DFT results

Formula, Space group, System, Functional, Calculated electronic band gap [eV], observed
ScRbSeS, "Pm, #6", "SL with (m, n) = (1, 1)", PBEsol0, 3.18, -
lanthanum orthoniobate (LaNbO4), "Cmc21, #36", -, r²SCAN, 3.41, "LaNbO4 (C2/c): optical gap = 4.35 eV (from a fit that allows for excitons, at an unstated temperature, by diffuse reflectance, on a powder)"